Formula & Space group & System & lab value & Theory & Remark & Result \\
\hline
Na2CO3 & C2/m & - & - & r²SCAN & - & elongation ratio of the Wulff shape 1.17; flatness of the equilibrium crystal shape 1.27; fraction of the Wulff shape covered by the predominant {hkl} family 25 %; average surface energy γ$_{avg}$ of the Wulff particle 0.477 J m⁻²; energy of formation for a particle 5 nanometres in size -1.832 eV per atom; equilibrium morphology sphericity 0.93 \\
U2Co3Al & P63/mmc & - & - & r²SCAN & - & volume per atom 14.6 Å3/atom \\
Cs4CdAs14 & P21/c & - & - & r2SCAN+rVV10 & - & net magnetization 0.00 μB per atom \\
MoTaCa$_{2}$O$_{6}$ & #11 & - & - & HSE & - & maximum atomic magnetic moment μ$_{max}$ 1.52 μB; magnetisation μ$_{0M}$ 0.00 T; energetic preference for ferromagnetism over the lowest-lying alternative ordering -101 meV per magnetic atom \\
ZnNa$_{2}$GeO$_{4}$ & #7 & - & - & py-sc-fermi, on r2SCAN's energies with HSE06's band edges & - & log₁₀ of the number of donor atoms incorporated in the lattice per cubic centimeter 15.3 \\
Mn$_{2}$B$_{3}$ & #63 & - & - & r2SCAN, for its lowest face & - & surface formation energy per unit area 1.89 J m⁻²; Φ 4.82 eV \\
AlZn$_{2}$AgTe$_{4}$ & #121 & - & - & r²SCAN & - & ρ$_{calc}$ 5.44 g/cc; energy relative to competing phases 5 meV atom⁻¹; cohesive energy 2.81 eV per atom \\
In$_{2}$Y$_{6}$N & #225 & - & - & r²SCAN & - & ρ$_{calc}$ 5.62 g/cc; energy relative to competing phases 62 meV atom⁻¹; cohesive energy 4.57 eV per atom; DOS at E$_{F}$ 0.81 per eV per atom \\
La2Ag5Al5 & Pmmm & - & - & GGA-PBEsol & - & volume per atom 19.5 Å3/atom \\
chalcopyrite zinc silicon diphosphide & - & - & - & TASK & - & theoretical direct–fundamental bandgap difference (TASK) 0.00 eV \\
InBe$_{2}$Hf$_{2}$ & #127 & - & - & r²SCAN & - & formation energy per atom -0.30 eV per atom \\
Ir$_{4}$Co & #87 & (310) slab & - & r²SCAN & - & specific surface energy 3.09 J m⁻² \\
CdCu$_{2}$SiTe$_{4}$ & #31 & - & - & r2SCAN+rVV10 & - & bulk modulus B 56 GPa \\
Be$_{8}$MnSi$_{7}$As$_{12}$P$_{4}$ & #1 & - & - & r²SCAN & - & ρ$_{calc}$ 3.79 g/cc; energy relative to competing phases 44 meV atom⁻¹; cohesive energy 3.86 eV per atom; DOS at E$_{F}$ 0.10 per eV per atom \\
Bi2Ga4O9 & Pbam & (010) surface & - & r²SCAN & - & H adsorption energy at an anion site 0.51 eV \\
kermesite (antimony oxysulfide) & - & - & - & r2SCAN+D4 & - & net magnetization 0.00 μB per atom \\
KSmGeSe4 & P21 & against: water & band gap 2.2 eV & G₀W₀@r2SCAN & 4f levels left out & theoretical G₀W₀ gap 3.16 eV \\
RhMoP & #62 & - & - & r²SCAN & - & formation energy per atom -0.64 eV per atom \\
PdAl & P213 & - & PdAl (rhombohedral, R-3): density 7.75 g/cm³ (298 K, X-ray density, X-ray diffraction) & r²SCAN & - & ρ$_{calc}$ 7.70 g/cc; energy relative to competing phases -92 meV atom⁻¹; cohesive energy 4.77 eV per atom; DOS at E$_{F}$ 0.25 per eV per atom \\
stannite InZn$_{2}$CuS$_{4}$ & #121 & - & - & DD-r2SCANH with spin-orbit coupling & - & theoretical energy gap 2.25 eV \\
Sn$_{3}$Ni$_{8}$Mn$_{5}$ & #221 & - & - & r²SCAN & - & formation energy per atom -0.23 eV per atom \\
ordered Mn$_{2}$Ga$_{0.5}$Al$_{0.5}$ & #2 & - & - & r²SCAN & - & elongation ratio of the Wulff shape 1.11; flatness of the equilibrium crystal shape 1.05; average surface energy γ$_{avg}$ of the Wulff particle 1.539 J m⁻²; energy of formation for a particle 5 nanometres in size -0.011 eV per atom; equilibrium morphology sphericity 0.92 \\
Mn$_{3}$MoB$_{4}$ & #6 & (210) slab & - & r²SCAN & - & specific surface energy 2.52 J m⁻² \\
ordered AgTa$_{1.75}$Nb$_{0.25}$F$_{12}$ & #1 & (101) slab & - & r2SCAN+D4 & - & specific surface energy 0.20 J m⁻² \\
CrPSe$_{3}$ & #12 & - & - & r2SCAN+rVV10 & - & shear modulus G 18 GPa; elastic modulus 46 GPa \\
Pt$_{3}$Pd$_{2}$La & #191 & interstitial Li (Li$_{i}$) & - & r²SCAN & - & binding energy (BE) of one additional Li atom 0.06 eV; insertion voltage for a single Li atom 0.06 V; relaxation volume of one Li interstitial 6.7 Å³; ΔM$_{tot}$ of the cell on adding one Li atom 0.00 μB \\
YIn2Se4 & R-3m & - & - & rev-vdW-DF2 & - & ρ$_{calc}$ 5.09 g/cc; energy relative to competing phases 95 meV atom⁻¹; DOS at E$_{F}$ 0.52 per eV per atom \\
In3Te2 & R-3m & (01-12) surface & - & r²SCAN & - & work function Φ 4.27 eV \\
Bi$_{3}$Ba & #221 & - & - & r²SCAN & - & net magnetization 0.00 μB per atom \\
Sr$_{3}$Si$_{2}$As$_{4}$ & #15 & start: r²SCAN & - & G₀W₀@r2SCAN & - & min. E$_{g}$^dir (G0W0, r2SCAN start) 1.92 eV; minimum direct gap minus fundamental gap from G0W0 on top of r2SCAN 0.00 eV \\
chalcopyrite SnBeP$_{2}$ & - & interstitial Li (Li$_{i}$) & - & the study of a defect (r2SCAN, against HSE06's band edges) & - & E$_{f}$(defect) at E$_{F}$ = (E$_{V}$ + E$_{C}$)/2 for the most favorable chemical potentials 0.87 eV; ΔE$_{f}$ of the interstitial (E$_{F}$ at mid-gap, μ of the pure element) -0.18 eV \\
Cd$_{3}$LaAs$_{3}$ & #40 & - & - & r²SCAN & - & ρ$_{calc}$ 6.30 g/cc; energy relative to competing phases -15 meV atom⁻¹; cohesive energy 2.93 eV per atom \\